Calculated properties

DFT (r2SCAN) predicts that monoclinic Si6Ge2CSn3 [Cm] has a mean interatomic distance between germanium and its 4 nearest neighbouring atoms of 2.418 Å and a mean interatomic distance between carbon and its 4 nearest neighbouring atoms of 2.214 Å. DFT-PBE gives a neutral Sb-on-S antisite (next to 2 Bi and 1 Sb) in a sheet of BiSb3S3Te3 (20-atom cell) (remark: doubtful) a work function of 5.03 eV. DFT-PBEsol predicts that the (10-10) face of hexagonal Zr2AlN [P6_3/mmc] (5.6 Å slab) has a surface formation energy of 2.17 J m-2. When Al0.75Ga0.25N (alloy, wurtzite, P63mc) is measured, the band gap is 5.25 eV (film, 300 K, deep-UV photoluminescence). revPBE+D3(BJ) predicts that monoclinic Al3GaN4 [Pm] has a calculated band gap of 3.62 eV.